Computed values

Task: estimate the PET-MAD-S 1.6 (machine-learned potential) result for trigonal CaHfS3 (P3m1) (remark: doubtful: it relaxed to a cell whose proportions differ from the given one's by over 8%).
Answer: elastic constant C11 78.03 GPa, elastic constant C12 78.45 GPa, elastic constant C13 55.87 GPa, elastic constant C33 86.56 GPa and elastic constant C44 38.80 GPa

Task: estimate the GGA-PBE result for trigonal VW3CN3 (P3m1).
Answer: density of states within about 0.2 eV of the Fermi level 0.451 states/eV per atom

Task: estimate the GGA-PBEsol result for orthorhombic ordered InAs0.5Sb0.5 (Pmn2_1).
Answer: volume 31.3 Å³ per atom

Task: estimate the LDA result for hematite (Fe2O3) ((10-10)-layered antiferromagnetic order).
Answer: largest spin moment on one atom 3.195 μB
In the lab, Fe2O3 (hematite, R-3c) shows an ordered moment of 4.9 μB (for Fe, bulk).

Q: What does LDA give for an ultrathin sheet of MoS2 (uniaxial strain of -1.6% in the sheet plane, transverse to the shortest primitive vector) (remark: without LO-TO splitting)?
A: The highest zone-center phonon is 481 cm⁻¹.

Q: What does mBJ give for beta-CuCl ([1-100] axis strained uniaxially by -1%)?
A: The calculated band gap is 1.71 eV.
Experimentally, unstrained CuCl (F-43m) has a band gap of 3.39 eV (2 K).

Task: estimate the GGA-PBEsol result for tetragonal TiCo2Al (P4/mmm).
Answer: magnetic moment 0.19 μB per atom
When TiCo2Al (L2_1, Fm-3m) is measured, the saturation moment per atom is 0.175 μB.

Q: What does GGA-PBEsol give for rhombohedral ordered In0.5Al0.5N (R3m)?
A: The electron effective mass is 0.13 electron masses.

Task: estimate the GGA-PBE result for tetragonal ordered Sc0.5Al0.5N (P4/mmm) (external pressure of 6 GPa) (remark: doubtful).
Answer: mean electronic relative permittivity 9.493

Q: What does MACE-MPA-0+D3(BJ) (machine-learned potential) give for trigonal PbSiN2 (P3m1) (ε_biax = +1% in the (0001) plane)?
A: The energy relative to the unstrained cell is 2.487 meV/atom and the mean in-plane stress, positive in tension is 2.473 GPa.

Task: estimate the r²SCAN result for W2MoO9 (Cmmm).
Answer: longest distance from O to its first shell of neighbours 1.908 Å

Q: What does rigid-ion Morse (force field) give for tetragonal Ba3SnTi2O9 (P4/mmm) (external pressure of 4 GPa)?
A: The volume is 12.9 Å³ per atom.